Simulation summary

compound; symmetry; system; measured; theory; result
HfCoNiSi2; I-4m2; -; -; DFT-PBEsol; "a-axis length 3.682 Å; cell parameter along the c axis 9.648 Å; density 8.946 g cm⁻³; mean nearest-neighbour distance 2.356 Å; minimum distance between any two atoms 2.233 Å"
ordered In₀.₅Al₀.₅Se₀.₅Te₀.₅; P3m1, trigonal; Cd incorporated on the In sublattice (next to 1 Al and 3 Te), substitution level 1/8; -; rev-vdW-DF2; "a-axis length 4.010 Å; cell parameter along the c axis 17.40 Å; doped-site bond distance d_avg, averaged over the 4 nearest neighbours 2.797 Å; per-atom volume change ΔV/V0 -1.223 %"
β-BiI; C2/m, monoclinic; Br incorporated on the I sublattice (site 2 of 2), substitution level 1/12; -; r2SCAN+D3(BJ); "a-axis length 14.90 Å; cell length b 4.359 Å; cell parameter along the c axis 10.64 Å; doped-site bond distance d_avg, averaged over the 2 nearest neighbours 2.945 Å; per-atom volume change ΔV/V0 -0.985 %"
Ru₂NiAl₃; Cmmm, orthorhombic; -; -; DFT-PBEsol; "a-axis length 4.101 Å; cell length b 12.34 Å; cell parameter along the c axis 3.019 Å"
wurtzite AlAs; -; Ge incorporated on the Al sublattice, Ge doping level: 12.5%; -; DFT-r2SCAN; "a-axis length 4.029 Å; cell parameter along the c axis 6.579 Å; doped-site bond distance d_avg, averaged over the 4 nearest neighbours 2.530 Å; per-atom volume change ΔV/V0 1.070 %"
ordered Ge₀.₁Si₀.₉; R3m, rhombohedral; P incorporated on the Si sublattice (site 9 of 9), P doping level: 3.7%; -; DFT-PBEsol; "a-axis length 3.857 Å; cell parameter along the c axis 46.89 Å; doped-site bond distance d_avg, averaged over the 4 nearest neighbours 2.366 Å; per-atom volume change ΔV/V0 -0.710 %"
4H-Ag; P63/mmc; Pt substituting for Ag (site 1 of 2), 25% Pt; -; DFT-PBE; "a-axis length 2.858 Å; cell parameter along the c axis 9.612 Å; doped-site bond distance d_avg, averaged over the 12 nearest neighbours 2.875 Å; per-atom volume change ΔV/V0 -4.727 %"
CdBeSeTe; P3m1, trigonal; -; -; DFT-PBE; "a-axis length 4.163 Å; cell parameter along the c axis 6.937 Å; density 5.231 g cm⁻³; mean nearest-neighbour distance 2.405 Å; minimum distance between any two atoms 2.223 Å"
BiSbS₃; R3m, rhombohedral; -; -; PBE+D3(BJ); "a-axis length 3.946 Å; cell parameter along the c axis 27.28 Å; density 5.782 g cm⁻³; mean nearest-neighbour distance 2.735 Å; average layer-to-layer distance 9.095 Å"
Zr₃C₂N; P6₃22, hexagonal; -; -; DFT-PBEsol; "a-axis length 5.617 Å; cell parameter along the c axis 5.450 Å; density 6.950 g cm⁻³; mean nearest-neighbour distance 2.311 Å; minimum distance between any two atoms 2.305 Å"
AgCuSn; -; (001) slab, thickness t ≈ 13 Å; -; DFT-PBEsol; "a-axis length 4.123 Å; mean nearest-neighbour distance 2.693 Å; height difference Δz between the highest and lowest atoms 10.07 Å"
Sr₂TiVO₆; P4/mmm, tetragonal; -; -; DFT-PBE; "a-axis length 5.531 Å; cell parameter along the c axis 3.898 Å; density 5.152 g cm⁻³; mean nearest-neighbour distance 2.104 Å; mean Sr–neighbor distance (12 nearest neighbors) 2.763 Å"
VTiSi₂; Cmmm, orthorhombic; Mn incorporated on the vanadium sublattice, substitution level 1/8; -; DFT-r2SCAN; "a-axis length 3.489 Å; cell length b 4.197 Å; cell parameter along the c axis 7.412 Å; doped-site bond distance d_avg, averaged over the 12 nearest neighbours 2.652 Å; per-atom volume change ΔV/V0 -0.223 %"
CsLuAsBr; P-6m2, hexagonal; -; -; DFT-PBEsol; "a-axis length 4.245 Å; cell parameter along the c axis 16.59 Å"
Bi₃SbSe₆; -; nanosheet; -; DFT-PBEsol; "a-axis length 4.076 Å; cell length b 7.069 Å; mean nearest-neighbour distance 2.842 Å; height difference Δz between the highest and lowest atoms 6.968 Å; mean Se–neighbor distance (3 nearest neighbors) 2.889 Å"
α-LiGaO₂; -; -; "a = 2.911, c = 14.466 Å (powder); LiGaO2 (orthorhombic, class 2mm, Pna21): density = 4.19 g/cm³"; DFT (LDA); "a-axis length 2.877 Å; cell parameter along the c axis 14.15 Å; density 5.338 g cm⁻³; mean nearest-neighbour distance 2.008 Å; minimum distance between any two atoms 1.977 Å"